DFT results

DFT (PBEsol) run on PdNa2I2Br4 (space group #139) finished: average volume per atom = 30.6 Å³ per atom
DFT (PBEsol) run on willemite-II Si3N4 finished: average volume per atom = 9.6 Å³ per atom; vs experiment: Si3N4 (P63/m): volume 10.39 Å³/atom (200 K, diffraction)
PET-OMAD-S (machine-learned potential) run on Ti4CN3 (space group #221) finished: average volume per atom = 9.4 Å³ per atom
DFT (PBEsol) run on WTaN2 (space group #156) finished: average volume per atom = 12.3 Å³ per atom